spinel hafnium(IV) nitride by PBEsol (remark: without LO-TO splitting) → highest phonon wavenumber at q = 0 (without LO–TO splitting) 805 1/cm
rock-salt HgS (space group Fm-3m), at 4 GPa by PBEsol → density of states N(E) averaged over approximately E_F ± 0.2 eV 0.460 states/eV per atom, average band velocity magnitude at E_F 5.718 10⁵ m/s
TaZrSi2 (space group R-3m), +2% biaxial strain in the (0001) plane, other dimensions held by MACE-MPA-0 (machine-learned potential) (remark: without LO-TO splitting) → highest phonon wavenumber at q = 0 (without LO–TO splitting) 324 1/cm
ordered Sn0.0625Ge0.5625Si0.375 (space group P3m1) by PET-MAD-S 1.6 (machine-learned potential) → volume per atom 22.4 A^3/atom
lanthanum yttrium oxide (LaYO3) (space group P3m1) by PBE → elastic stiffness constant C33 141.1 GPa, elastic stiffness constant C44 62.38 GPa, Poisson's ratio ν_H in the Hill approximation 0.383, isotropic aggregate V_P 5.184 km/s, shear sound speed (polycrystalline) 2.261 km/s, θ_D from the mean sound velocity 306.8 K
CdZnSSe (space group R3m), -1% biaxial strain in the (0001) plane by PBEsol → E_strain 1.502 meV/atom, ⟨σ_∥⟩ (tension positive) -1.038 GPa
Re2S2SeTe (space group P3m1) by LDA → density of states N(E) averaged over approximately E_F ± 0.2 eV 0.672 states/eV per atom
Sn2GeSiO8 (space group Pm) by PBEsol → compression modulus 220 GPa
MgZn2O3 (space group I-4m2), +1.2% biaxial strain in the (001) plane by vdW-DF-C09 → E_strain 0.643 meV/atom, ⟨σ_∥⟩ (tension positive) 0.583 GPa
Ti2AlRuO6 (space group R3) by PBEsol → net magnetization 0.08 Bohr magnetons per atom
MnPd2 (space group Pnma), +1.5% uniaxial strain along [001], other dimensions held by PBEsol → mean distance to the closest neighbouring atom 2.667 Å, min. Pd–1NN distance 2.656 Å, distance from palladium to the furthest atom in its first coordination sphere 2.789 Å
boron nitride (BN), nanosheet, +1.5% biaxial strain in its plane by non-SCC DFTB+LJ (tight binding) → min. optical phonon freq. at Γ (imag. as negative) 710.0 1/cm
rutile VO2 (space group P42/mnm), +2% uniaxial strain along [100] by PBE → net magnetization 0.33 Bohr magnetons per atom
Ca2AuAs (space group Fm-3m) by CHGNet 0.3.0 (machine-learned potential) → volume per atom 24.3 A^3/atom
SnSi11 (space group P-4m2), +3% biaxial strain in the (001) plane by GFN1-xTB (tight binding) → min. optical phonon freq. at Γ (imag. as negative) 54.09 1/cm
H4SnN2F2 (space group C2/m), +0.75% shear strain between [001] and [010] by rev-vdW-DF2 → electron band mass 0.41 m₀
ordered Mg0.25Zn0.75O (space group P3m1), +1% biaxial strain in the (0001) plane by GW (G0W0@PBE) → calculated E_g 2.37 eV; vs experimental value: Mg0.25Zn0.75O (alloy, P63mc): band gap = 3.83 eV (film, optical absorption)
rock-salt rubidium iodide by GW (G0W0@PBE) → calculated E_g 6.08 eV; vs experimental value: band gap = 6.1 eV (rocksalt)
ordered AlP0.75Sb0.25 (space group Cm), +1.2% shear strain between [010] and [001] by PBEsol (remark: doubtful) → hole effective mass (harmonic mean over directions) 0.282 m₀
NbZr2O6 (space group P-3m1) by rSCAN → density of states N(E) averaged over approximately E_F ± 0.2 eV 0.732 states/eV per atom
ordered Si0.5Ge2.5P4 (space group Pm) by LDA → volume per atom 22.0 A^3/atom
GeSi2N4 (space group Cc), +0.5% biaxial strain in the (010) plane by HSE06@PBE → calculated minimum direct band gap 4.643 eV
vacancy-ordered double perovskite Cs2SnCl6 (space group Fm-3m), +1.5% biaxial strain in the (001) plane, other dimensions held by r2SCAN → mean distance to the closest neighbouring atom 2.739 Å, min. Cl–1NN distance 2.453 Å, distance from chlorine to the furthest atom in its first coordination sphere 2.458 Å
ordered Ge0.625Si0.375 (space group Pmm2) by PBEsol → volume per atom 21.6 A^3/atom
V5P4Br4 (space group Cm), +1% biaxial strain in the (001) plane by PBE → distance from phosphorus to the furthest atom in its first coordination sphere 2.618 Å, perpendicular strain ε_⊥ along the (001) normal -0.409 %
ordered Ge2.5Si0.5N4 (space group R-3m), -2.4% uniaxial strain along [1-100] by HSE06@PBE → calculated minimum direct band gap 3.209 eV
B2 LiAg, +2% uniaxial strain along [110] by PET-OMat-S (machine-learned potential) (remark: without LO-TO splitting) → highest phonon wavenumber at q = 0 (without LO–TO splitting) 312 1/cm
Hf3Zr2CN4 (space group Immm), +2.4% biaxial strain in the (001) plane by PBEsol → density of states N(E) averaged over approximately E_F ± 0.2 eV 0.289 states/eV per atom, E_strain 22.03 meV/atom, ⟨σ_∥⟩ (tension positive) 12.31 GPa
TaSe2, sheet by PBE → min. optical phonon freq. at Γ (imag. as negative) 130.2 1/cm
SnSb2S2Te2 (space group R3m), -1.2% biaxial strain in the (0001) plane by r2SCAN → calculated E_g 0.17 eV
Ba2LuSbO6 (space group Fm-3m) by PBEsol → ΔH_f -2.84 eV atom⁻¹
wurtzite GaAs (space group P63mc) by PW91 (remark: doubtful: the gap is so narrow that the bands may be crossed or inverted) → calculated minimum direct band gap 0.101 eV; vs experimental value: GaAs (F-43m): band gap = 1.42 eV (298 K, direct)